Calculated properties

* ordered Sn0.125Si0.875 (space group P-43m, no. 215), under uniaxial strain of +1.5% in the [110] direction: GW (G0W0@PBE) calculated E_gap 0.57 eV
* ordered ZnTe0.5S0.25Se0.25 (space group C2, no. 5), atomic ordering with Amm2 symmetry: HSE calculated E_gap 1.92 eV
* WC-type niobium nitride: r²SCAN mean atomic volume 10.9 A^3/atom; vs lab value: volume 10.44 Å³/atom (diffraction)
* Li2PNbS6 (space group R3), +2% uniaxial strain along [1-100], other dimensions held: PBE0@PBE calculated E_gap 2.17 eV
* zinc-blende GaP (space group F-43m), on the lattice of AlP: GGA-PBE mean nearest-neighbor separation 2.384 Å, ⟨dNN⟩ (Ga site, 4-fold coordination) 2.384 Å
* InSbTe3, sheet, +0.8% biaxial strain in its plane: PBE+D3(BJ) E_strained − E_unstrained 0.628 meV atom⁻¹, average in-plane stress (tensile positive) 0.590 N/m
* GeSi3O8 (space group P3m1): GGA-PBE (remark: doubtful: it includes the strain energy of another functional's geometry) enthalpy of formation -2.43 eV atom⁻¹
* ordered Mg0.5Zn0.5Se0.5Te0.5 (space group Pmm2, no. 25), (001) plane strained biaxially by +1.5%, remaining dimensions unchanged: WC (remark: without LO-TO splitting) highest Γ-point phonon frequency 276 cm⁻¹
* Ta3WMo2 (space group Amm2, no. 38), under uniaxial strain of -1.5% in the [010] direction: GGA-PBEsol mean atomic volume 16.3 A^3/atom
* GeSiO3, nanosheet: GGA-PBE IP 5.87 eV
* LaGe2SbTe5 (space group P3m1, no. 156): r²SCAN (remark: doubtful: it includes the strain energy of another functional's geometry) enthalpy of formation -0.49 eV atom⁻¹
* In3Ga2As2Sb3 (space group R3m): GGA-PBE mean atomic volume 31.4 A^3/atom
* Ge3Si7 (space group R3m), at 6 GPa: GFN1-xTB (tight binding) calculated E_gap 0.30 eV; vs lab value: Si0.70Ge0.30 (alloy, amorphous): optical gap 1.5 eV (film, hydrogenated amorphous alloy)
* ordered CsCl0.5Br0.5 (space group P4/mmm, no. 123), +1.5% isotropic strain within the (001) plane: r²SCAN directionally averaged hole effective mass (harmonic mean) 1.196 m_0, E_strained − E_unstrained 1.638 meV atom⁻¹, mean in-plane normal stress in the tension-positive convention 0.545 GPa
* ordered In0.75Ga0.25Se (space group P3m1, no. 156), under uniaxial strain of +1% in the [0001] direction: PET-OMAD-S+D3(BJ) (machine-learned potential) (remark: without LO-TO splitting) highest Γ-point phonon frequency 261 cm⁻¹
* body-centered cubic niobium: r²SCAN density of electronic states g(E) within roughly 0.2 eV on either side of the Fermi level 1.450 states/eV per atom, mean magnitude of the group velocity on the Fermi surface 5.829 10⁵ m/s
* LaYAl2O6 (space group R32, no. 155), -0.5% isotropic strain within the (0001) plane: GGA-PBE unit-cell parameter a 5.336 Å, c-axis length 13.03 Å, density ρ 5.857 g cm⁻³, mean nearest-neighbor separation 1.997 Å, distance from oxygen to the closest atom in its first coordination shell 1.901 Å, distance from oxygen to the furthest atom in its first coordination sphere 1.925 Å
* Cu4SnSiO8 (space group P2/m), -3% biaxial strain in the (001) plane: r²SCAN calculated E_gap 0.00 eV
* strontium hexaboride (space group Pm-3m, no. 221): PET-OMat-S (machine-learned potential) (remark: without LO-TO splitting) highest Γ-point phonon frequency 1187 cm⁻¹
* Pb2TiRuO6 (space group I4/m, no. 87), under uniaxial strain of -1.6% in the [001] direction: r²SCAN unit-cell parameter a 5.593 Å, c-axis length 7.787 Å, density ρ 8.991 g cm⁻³, mean nearest-neighbor separation 2.101 Å, distance from oxygen to the closest atom in its first coordination shell 1.934 Å, distance from oxygen to the furthest atom in its first coordination sphere 1.988 Å
* Ga2AlAs3 (space group P3m1, no. 156), constrained to the In2AlAs3 lattice: DFT-LDA lowest optical phonon frequency at Γ (imaginary shown as negative) 59.72 cm⁻¹
* MnFe2CoPd2 (space group P2/m, no. 10): GGA-PBE density of electronic states g(E) within roughly 0.2 eV on either side of the Fermi level 0.845 states/eV per atom, spin polarization near the Fermi level -64.17 %, largest local spin magnetic moment μ_spin 3.568 μB
* tungsten trisulfide (space group Pm-3m, no. 221): PET-MAD-S 1.6 (machine-learned potential) (remark: without LO-TO splitting) highest Γ-point phonon frequency 356 cm⁻¹
* InTe (space group P63/mmc): GGA-PBE mean atomic volume 31.1 A^3/atom; vs lab value: InTe (Fm-3m): volume 29.22 Å³/atom (diffraction)
* H2CoSeO5 (space group C2/c), -1% biaxial strain in the (001) plane: GGA-PBE largest local spin magnetic moment μ_spin 2.597 μB, E_strained − E_unstrained 1.064 meV atom⁻¹, mean in-plane normal stress in the tension-positive convention -1.208 GPa
* LuYAl2O6 (space group P-3m1, no. 164): r²SCAN electron effective mass m* 0.41 m_0
* CdSnCu2O4 (space group C2): LDA+U magnetic moment per atom 0.12 μ_B/atom
* NiCu (space group P-6m2, no. 187): GGA-PBEsol density ρ 9.401 g cm⁻³, mean nearest-neighbor separation 2.467 Å, unit-cell parameter a 2.467 Å, c-axis length 4.097 Å, minimum nearest-neighbour distance for Ni 2.467 Å
* Cu2ScGaO4 (space group P-3m1): AM05+U elastic constant C13 99.30 GPa, elastic constant C33 422.0 GPa, elastic constant C44 20.18 GPa, Hill-averaged Poisson ratio 0.354, longitudinal wave speed cL in a polycrystal 6.264 km s⁻¹, transverse elastic wave velocity in the polycrystal 2.978 km s⁻¹
* WVS4 (space group P-6m2): PBE+D3(BJ) density ρ 5.935 g cm⁻³, mean nearest-neighbor separation 2.373 Å, unit-cell parameter a 3.146 Å, c-axis length 11.85 Å, ⟨dNN⟩ (V site, 6-fold coordination) 2.342 Å
* ordered AlP0.5As0.5 (space group R3m, no. 160), +2.4% isotropic strain within the (0001) plane: r²SCAN E_strained − E_unstrained 13.80 meV atom⁻¹, mean in-plane normal stress in the tension-positive convention 4.143 GPa
* PbHgSe2 (space group P3m1, no. 156): PET-MAD-S 1.6 (machine-learned potential) enthalpy of formation -0.34 eV atom⁻¹